1. rock-salt BaO (Fm-3m): revPBE+D3 lattice constant a 5.541 Å [measured: a = 5.539 Å (NaCl type, 298 K)]
2. rock-salt LaP (Fm-3m): HSE06 lattice constant a 6.054 Å [measured: a = 6.025 Å (X-ray diffraction)]
3. CrB-type scandium monosilicide (#63): revTPSS lattice constant a 3.961 Å, lattice constant b 9.853 Å, lattice constant c 3.647 Å [measured: a = 3.988, b = 9.882, c = 3.659 Å (powder, experimental cell quoted from ICSD 42946, on the paper's own axes)]
4. BaLa2In2Se7 (barium lanthanum indium selenide) (#55): optB88-vdW lattice constant a 12.207 Å, lattice constant b 13.041 Å, lattice constant c 4.226 Å
5. hexaboron monoxide (B6O) (#166): r2SCAN lattice constant a 5.373 Å, lattice constant c 12.276 Å [measured: a = 5.385, c = 12.32 Å (rhombohedral, alpha-boron related, hexagonal setting, powder X-ray diffraction)]
6. LaIn3 (Pm-3m): PBE lattice constant a 4.797 Å [measured: a = 4.739 Å]
7. Cl2NbS2 (#12): r²SCAN0 lattice constant a 6.299 Å, lattice constant b 11.059 Å, lattice constant c 7.043 Å, cell angle β 110.86 degrees [measured: a = 6.278, b = 11.091, c = 6.693 Å (crystal structure determination, on the paper's own axes)]
8. 3R-copper(I) chromite: PBE lattice constant a 2.970 Å, lattice constant c 17.324 Å [measured: a = 2.977, c = 17.111 Å (delafossite 3R, 300 K, hexagonal setting, powder XRD)]
9. lanthanum copper oxyselenide (LaCuOSe) (#129): PBEsol lattice constant a 4.016 Å, lattice constant c 8.640 Å [measured: a = 4.067, c = 8.797 Å (powder, X-ray diffraction)]
10. inverse spinel cupric ferrite (#74): HSE06 lattice constant a 5.805 Å, lattice constant b 5.760 Å, lattice constant c 8.830 Å
11. iron trigallide (FeGa3) (#136): r²SCAN0 lattice constant a 6.142 Å, lattice constant c 6.413 Å [measured: a = 6.267, c = 6.56 Å (tetragonal, powder XRD)]
12. C14 Al2Hf: AM05 lattice constant a 5.213 Å, lattice constant c 8.624 Å [measured: a = 5.241, c = 8.674 Å (powder X-ray diffraction)]
13. anhydrous beryllium sulfate (BeSO4) (#82): PBEsol lattice constant a 4.537 Å, lattice constant c 6.927 Å [measured: a = 4.49, c = 6.9 Å (diffraction)]
14. potassium lead chloride (KPb2Cl5) (#14): PBE (remark: it relaxed far from the starting structure) lattice constant a 8.956 Å, lattice constant b 8.219 Å, lattice constant c 12.744 Å, cell angle β 90.36 degrees
15. Ti5Ge3 (titanium germanide) (#193): r²SCAN-L lattice constant a 7.550 Å, lattice constant c 5.200 Å [measured: a = 7.552, c = 5.234 Å (Mn5Si3 type (D8_8), X-ray diffraction)]
16. KAg11V4O16 (potassium silver vanadium oxide) (#61): BLYP (remark: it relaxed far from the starting structure) lattice constant a 10.402 Å, lattice constant b 18.551 Å, lattice constant c 10.928 Å
17. B3Cd4LuO10 (#8): rev-vdW-DF2 lattice constant a 7.946 Å, lattice constant b 15.785 Å, lattice constant c 3.454 Å, cell angle β 99.52 degrees
18. Ba4B11O20F (Cmc21): revPBE lattice constant a 19.260 Å, lattice constant b 11.025 Å, lattice constant c 8.839 Å [measured: a = 18.811, b = 10.715, c = 8.603 Å (296 K, diffraction, on the paper's own axes)]
19. Cs2CO3 (P21/c): HSE06 lattice constant a 6.155 Å, lattice constant b 10.109 Å, lattice constant c 8.490 Å, cell angle β 96.23 degrees
20. niobium(V) fluoride (NbF5) (#12): vdW-DF3-opt2 lattice constant a 9.523 Å, lattice constant b 14.376 Å, lattice constant c 5.004 Å, cell angle β 97.72 degrees [measured: a = 9.627, b = 14.456, c = 5.128 Å (293 K, powder XRD, on the paper's own axes)]
21. GdAl2 intermetallic (#227): revPBE+D3 lattice constant a 7.759 Å [measured: a = 7.902 Å (MgCu2 type, X-ray diffraction)]
22. palladium thiophosphate (Pd3P2S8) (#164): r²SCAN-L lattice constant a 7.035 Å, lattice constant c 7.374 Å [measured: a = 6.836, c = 7.239 Å (diffraction)]
23. paraelectric SbSI (Pnma): LAK lattice constant a 9.085 Å, lattice constant b 4.189 Å, lattice constant c 10.596 Å [measured: a = 8.533, b = 4.104, c = 10.142 Å (powder, 300 K, synchrotron XRD, on the paper's own axes)]
24. Li2MoO6Te (#14): PBE lattice constant a 5.415 Å, lattice constant b 13.397 Å, lattice constant c 8.532 Å, cell angle β 124.63 degrees
25. titanium(III) nitride (TiN): HSEsol lattice constant a 4.180 Å [measured: a = 4.25 Å (B1)]
26. palmierite-type tristrontium phosphate: PBE+D3 lattice constant a 5.400 Å, lattice constant c 19.833 Å [measured: a = 5.389, c = 19.79 Å (rhombohedral, hexagonal axes)]
27. beta-GaNi: PBE lattice constant a 2.918 Å [measured: a = 2.879 Å (β, CsCl type)]
28. Pd2In3 (P-3m1): vdW-DF3-opt2 lattice constant a 4.558 Å, lattice constant c 5.583 Å [measured: a = 4.535, c = 5.512 Å (D5_13)]
29. auric chloride (AuCl3) (#14): vdW-DF-cx lattice constant a 6.563 Å, lattice constant b 11.059 Å, lattice constant c 6.418 Å, cell angle β 113.55 degrees [measured: a = 6.57, b = 11.04, c = 6.44 Å (X-ray cell quoted from Acta Cryst. 11, on the paper's own axes)]
30. Tl4PbTe3 (thallium lead telluride) (#140): vdW-DF-cx lattice constant a 8.800 Å, lattice constant c 13.056 Å [measured: a = 8.84, c = 13.06 Å (tetragonal)]
31. K3Cu3Th2S7 (potassium copper thorium sulfide) (#63): HSEsol lattice constant a 4.029 Å, lattice constant b 14.058 Å, lattice constant c 24.447 Å
32. B3Cd4O10Y (#8): r²SCAN+rVV10 lattice constant a 7.898 Å, lattice constant b 15.661 Å, lattice constant c 3.476 Å, cell angle β 99.82 degrees